First-principles data

| compound | space group | case | method | remark | theoretical direct band gap [eV] | measured |
|---|---|---|---|---|---|---|
| NaLaTi2O6 | I-42m | +2.4% biaxial strain in the (001) plane | HSE06 | - | 3.429 | - |
| rocksalt barium monoxide | #225 | - | GW (G0W0@PBE) | - | 3.178 | smallest direct gap = 3.98 eV (NaCl type, single crystal, 2 K, direct gap at X point) |
| tetragonal strontium tungsten oxide | - | under biaxial strain of -4.5% in the (001) plane | HSE06@PBE | - | 6.389 | - |
| Cd2HgZnS4 | P3m1 | -3% uniaxial strain along [11-20] | r2SCAN | - | 0.849 | - |
| ordered Mg0.5Zn0.5O | #115 | under biaxial strain of -1% in the (001) plane | PBE+D4 | - | 1.780 | Mg0.5Zn0.5O (alloy, P63mc): band gap = 4.5 eV (film) |
| ZrTiO4 | I-4m2 | -1% biaxial strain in the (001) plane | GW (G0W0@PBEsol) | - | 4.449 | unstrained ZrTiO4 (alloy, Pbcn): band gap = 3.65 eV (diffuse reflectance at room temperature) |
| In6Ga6TeS2Se9 | P31m | +3.6% biaxial strain in the (0001) plane, other dimensions held | HSE06@PBE | - | 0.375 | - |
| Ge2Sb2Se5 | #8 | - | HSE06 | - | 0.397 | - |
| YBiGa2O6 | R3 | - | GW (G0W0@PBE) | - | 4.282 | - |
| CsGeI3 | Pm-3m | on the lattice of CsSnI3 | PBEsol0 | - | 2.004 | unstrained CsGeI3 (R3m): band gap = 1.6 eV |
| smithsonite (zinc(II) carbonate) | - | pressure: 10 GPa | HSE06@PBE | - | 7.014 | - |
| InScO3 | #156 | - | MS2 | - | 2.461 | - |
| CaCdZnS3 | #156 | under biaxial strain of -1% in the (0001) plane | HSE06 | - | 2.426 | - |
| GeSc2Se2Te2 | #44 | - | PBE | - | 0.215 | - |
| CuPt-ordered InGaSb2 | R3m | at 4 GPa | r2SCAN | doubtful: the gap is so narrow that the bands may be crossed or inverted | 0.120 | Ga0.5In0.5Sb (alloy, F-43m) at ambient pressure: band gap = 0.43 eV |
| orthorhombic germanium(II) sulfide | #62 | under biaxial strain of -2.4% in the (100) plane | GLLB-SC | - | 1.290 | unstrained GeS (Pnma): smallest direct gap = 1.6 eV (single crystal, room-temperature absorption) |
| cubic strontium titanium oxide | #221 | - | PBE0 | - | 4.452 | smallest direct gap = 3.75 eV (cubic perovskite) |
| β-quartz silicon dioxide | - | pressure: 2.5 GPa | HSE06 | - | 7.508 | SiO2 (P42/mnm) at ambient pressure: optical gap = 8.75 eV (single crystal, 290 K, optical absorption threshold) |
| cubic perovskite calcium zirconium oxide | - | pressure: 6 GPa | GW (G0W0@PBE) | - | 5.465 | - |
| silver hydrogen fluoride | #166 | pressure: 4 GPa | PBE+SOC | - | 1.629 | - |
| Ga3PAs2 | #8 | uniaxial strain ε = -1.2% along [001] | PBE+D3(BJ) | - | 0.846 | - |
| MgLa2TiO6 | P21/c | +3% uniaxial strain along [100], other dimensions held | HSE06 | - | 4.680 | - |
| GeSi5N8 | I-4 | -0.75% uniaxial strain along [110] | GFN1-xTB (tight binding) | - | 3.919 | - |
| ordered Cd0.5Zn0.5WO4 | #3 | uniaxial strain ε = +2.4% along [100] | PBEsol | - | 2.983 | - |